crystal, space group, case, functional, remark, result, experimental value
BaZn2Si, Pmmn, -, DFT (PBEsol), -, lowest zone-centre optic mode frequency (negative when imaginary) 70.72 1/cm, -
V2CrRuN4, "P3m1, trigonal", -, SevenNet-0 (machine-learned potential), -, volume 9 A^3/atom, -
ZrCo3B2, P6/mmm, -, OFR2, -, volume 10 A^3/atom, volume 10.39 Å³/atom (diffraction)
MgFeIr, "Imma, orthorhombic", spins up-up-down-down, DFT-LDA, -, calculated energy band gap 0.0 eV, -
Au2HgSiS3Se, "Cm, monoclinic", -, MVS, -, hole effective mass (harmonic mean over directions) 0.517 m0; median energy of optical transitions 5.532 eV, -
magnesium titanium trioxide perovskite, "Pnma, orthorhombic", -, hybrid DFT (HSE06), -, calculated minimum vertical band gap 3.957 eV, MgTiO3 (R-3): band gap 3.7 eV (298 K)
In4SeS, Amm2, +0.5% biaxial strain in the (001) plane, r2SCAN+SOC, -, calculated energy band gap 0.0 eV, -
barium zinc oxide, "P3121, trigonal", -1% uniaxial strain along [0001], rigid-ion Morse (force field), -, ΔE vs. the undeformed cell 0.304 meV atom⁻¹; stress along the uniaxial loading direction (positive for tension) -0.585 GPa, -
NbRhCo4, "F-43m, cubic", spins up-up-down-down, AM05, -, calculated energy band gap 0.0 eV, -
Ti2TaNi, Ama2, -, SevenNet-0 (machine-learned potential), -, ΔHf -0.2 eV per atom, -
Sr2SeI2, "R-3m, rhombohedral", on the lattice of Sr2TeI2, HSE06+D3, -, calculated energy band gap 4.0 eV, -
Bi2SbGaS6, "R3m, rhombohedral", -, PBEsol+D3(BJ), doubtful, electron effective mass 0.31 m0, -